Calculated properties

Crystal; Space group; Case; observed; Method; Remark; Result
AlBP2; #160; -; -; r²SCAN; -; mean atomic volume 15.9 Å³/atom
CO2; P42/mnm; -; CO2 (Pa-3): Poisson's ratio = 0.26 (80 K); r²SCAN+D3(BJ); -; "elastic constant C33 14.73 GPa; elastic constant C44 8.46 GPa; Poisson's ratio from the Hill-averaged bulk and shear moduli 0.282"
ordered Si0.2Ge0.8; #166; P = 1.5 GPa; Si0.2Ge0.8 (diamond, random alloy, Fd-3m) at ambient pressure: band gap = 0.85 eV (300 K); evGW0@r²SCAN; -; calculated band-gap energy 0.77 eV
SrMnSn3; #221; -; -; r²SCAN; not the ground state; bulk modulus K 42 GPa